{"compound": "AlInCu2Fe2", "space_group": "P-6m2", "method": "PBE", "calculated Eg [eV]": 0.00}
{"compound": "2H-GaCuO2", "space_group": "P63/mmc", "method": "PBEsol", "calculated Eg [eV]": 0.96, "measured": "GaCuO2 (phase not stated): optical gap 3.6 eV (direct absorption edge, at F and L points)"}
{"compound": "SnSi5C6", "space_group": "C2", "system": "P = 10 GPa", "method": "GFN1-xTB (tight binding)", "calculated Eg [eV]": 1.93}
{"compound": "Nowotny–Juza MgLiAs", "system": "uniaxial strain ε = +1.5% along [001]", "method": "HSE06@PBE", "calculated Eg [eV]": 1.97}
{"compound": "Ge2ZrTiO6", "space_group": "R3m", "system": "+1.2% uniaxial strain along [0001]", "method": "HSE06", "calculated Eg [eV]": 3.54}
{"compound": "SnZrPb2O6", "space_group": "R3m", "method": "PBE", "calculated Eg [eV]": 2.96}
{"compound": "P", "system": "sheet", "method": "HSE06@PBE", "calculated Eg [eV]": 2.66}
{"compound": "WSnS3Se", "space_group": "P3m1", "method": "MS2", "calculated Eg [eV]": 0.00}
{"compound": "VTaC2", "space_group": "P-6m2", "system": "uniaxial strain ε = +1% along [0001]", "method": "LDA", "calculated Eg [eV]": 0.00}
{"compound": "Bi3In5", "space_group": "I4/mcm", "system": "uniaxial strain ε = +1.5% along [110]", "method": "r²SCAN", "calculated Eg [eV]": 0.00, "measured": "unstrained Bi3In5 (I4/mcm): band gap 0 eV (a metal, no gap)"}
{"compound": "MgO", "space_group": "Fm-3m", "system": "-0.75% uniaxial strain along [110]", "method": "GW (G0W0@PBE)", "calculated Eg [eV]": 6.93, "measured": "unstrained MgO (Fm-3m): band gap 7.7 eV (direct, optical)"}
{"compound": "Ge2Sc2S2Te3", "space_group": "Cm", "method": "PBEsol", "calculated Eg [eV]": 0.63}